Cu8Ga in I4/mmm; r²SCAN+rVV10; volume 11.6 Å³/atom
La8Sc7IrO24 in P-1; HSE06; volume 13.1 Å³/atom
NaTa3N5 in Cmcm; r2SCAN; volume 11.8 Å³/atom; vs measured: volume = 11.69 Å³/atom (diffraction)
TlAgSe in Pnma; HSE06; volume 25.1 Å³/atom; vs measured: volume = 25.11 Å³/atom (diffraction)
ErNiSi3 in Cmmm; r2SCAN; volume 15.9 Å³/atom; vs measured: volume = 16.12 Å³/atom (295 K, diffraction)
Ti3SnC in Cmcm; r2SCAN; volume 15.4 Å³/atom
Hg8Cd7SnO16 in C2/m; HSE06; volume 16.5 Å³/atom
Hf16Mo16C33 in R3m, spin-restricted; r2SCAN; volume 11.4 Å³/atom
Pd3AuBi8 in R-3; r2SCAN; volume 26.5 Å³/atom
Ca12Bi7ScGe12O48 in R-3; r²SCANh; volume 13.4 Å³/atom
NiV9O15 in P-1; r²SCAN+rVV10; volume 9.8 Å³/atom
BaPd3Au2 in Cmmm; r2SCAN; volume 20.3 Å³/atom
KBaVO4 in Pnma; r²SCAN+rVV10; volume 16.6 Å³/atom; vs measured: volume = 17.08 Å³/atom (diffraction)
Ag2CdSnSeS3 in Cm; r2SCAN; volume 25.3 Å³/atom
As2Te2Se in C2/m; r²SCAN+D4; volume 28.1 Å³/atom
LaSnO in P4/nmm; rev-vdW-DF2; volume 23.1 Å³/atom
Zn2TeS in Cm; r²SCAN+rVV10; volume 23.4 Å³/atom
BaMg2V2O8 in P-3; r²SCAN+U; volume 16.9 Å³/atom; vs measured: BaMg2V2O8 (I41/acd): volume = 12.55 Å³/atom (diffraction)
Ag8Zn4In in P-43m; r2SCAN; volume 16.9 Å³/atom
MgP2 in Pna2_1; r2SCAN; volume 23.0 Å³/atom
Li2HfO3 in C2/c; r2SCAN; volume 9.9 Å³/atom
BaCu2Ge in P6_3/mmc; r2SCAN; volume 22.1 Å³/atom
In24RuAs7Te24 in Cm; r²SCAN+rVV10; volume 33.5 Å³/atom
Nd2ZnSb4 in P-4m2; r²SCAN+rVV10; volume 27.4 Å³/atom
Ca3In2O6 in Pmc2_1; HSEsol; volume 12.9 Å³/atom
TmRuZn in Imma; r2SCAN; volume 17.3 Å³/atom
HfVAs in I4/mmm; r2SCAN; volume 16.3 Å³/atom
strontium silicofluoride in R-3m; r²SCAN+rVV10; volume 11.4 Å³/atom
Ca3Cu4 in Immm; r2SCAN; volume 21.8 Å³/atom
V16N in P4/mmm, spin-restricted; r2SCAN; volume 12.9 Å³/atom
NiOsSb4 in P2/m; r2SCAN; volume 21.6 Å³/atom
Th3Rh7Be2 in R-3m; r2SCAN; volume 16.6 Å³/atom